First-principles data

When CuFePt₃Ni₃ in P-4m2 is calculated with PET-OMat-S (machine-learned potential), the mean atomic volume is 13.0 A^3/atom. When MoP in P-6m2 is calculated with r2SCAN+SOC, the mean atomic volume is 14.4 A^3/atom. Experimentally, it has a volume of 14.35 Å³/atom (diffraction).